Simulation summary

compound & space group & system & theory & remark & result & experiment \\
\hline
Mg$_2$Sn$_2$P$_3$As & C2, #5 & - & PBEsol & doubtful & low-frequency dielectric constant 12.6 & - \\
GeH$_3$BCl$_5$NSi & P2$_1$/m, #11 & - & r2SCAN+D3(BJ) & - & atomic volume 19.8 Å³ per atom & - \\
Zn$_3$SiSe$_2$F$_6$ & P-3m1, #164 & on the lattice of Zn3SiS2F6 & HSE06+BSE & - & n$_{BSE}$(589 nm) 2.115 & - \\
SrPbMgH$_6$ & P3m1, #156 & - & r2SCAN & - & bulk modulus B 33 GPa & - \\
stannite Cu2ZnSiS4 & I-42m & - & HSE06 & - & calculated band gap E$_g$ 2.58 eV & Cu2ZnSiS4 (wurtz-stannite, Pmn21): band gap 3.1 eV (indirect, E parallel to c, extrapolated to 0 K) \\
C34H24S2 & C2/c & - & HSE06+D3(BJ) & - & atomic volume 9.8 Å³ per atom & volume 10.10 Å³/atom (93 K, diffraction) \\
UNI & P4/nmm & - & vdW-DF2 & - & magnetic moment 0.67 μB per atom & - \\
AgInBi & R3m, #160 & - & r2SCAN & - & DOS near E$_F$ (about ±0.2 eV) 0.363 states/eV per atom & - \\
BaPtGe$_2$ & R-3m, #166 & - & MACE-MPA-0 (machine-learned potential) & - & bulk modulus B 67 GPa & - \\
CClN & Pmmn, #59 & - & r2SCAN+D3(BJ) & - & atomic volume 19.2 Å³ per atom & volume 21.63 Å³/atom (diffraction) \\
Fe$_3$Si & Fm-3m, #225 & -3% uniaxial strain along [111] & PBEsol & - & lattice parameter a 5.497 Å; mass per unit volume 7.829 g/cc; mean nearest-neighbour distance 2.320 Å; shortest bond length from Si to its first coordination sphere 2.317 Å; longest Si–X distance (X = first-shell neighbor) 2.401 Å; average transverse strain 0.622 % & unstrained Fe3Si (D0_3, Fm-3m): a = 5.653 Å; unstrained Fe3Si (cubic, Fm-3m): density 7.23 g/cm³ \\
BeMg$_3$SeTe$_3$ & Amm2, #38 & - & PBEsol & - & low-frequency dielectric constant 8.2 & - \\
TlGaSSe & P3m1, #156 & +0.75% uniaxial strain along [1-100] & B1WC & - & calculated minimum direct band gap 0.947 eV & - \\
LaZnGeI & R-3m, #166 & - & rev-vdW-DF2 & - & atomic volume 29.0 Å³ per atom & - \\
InTlF$_6$ & R-3, #148 & on the lattice of BiTlF6 & PET-MAD-S 1.6 (machine-learned potential) & - & bulk modulus B 14 GPa & - \\
C2H8FN4O4P & Cc & at 4.5 GPa & r2SCAN+D3(BJ)-ATM & - & atomic volume 7.8 Å³ per atom & C2H8FN4O4P (Cc) at ambient pressure: volume 9.40 Å³/atom (120 K, diffraction) \\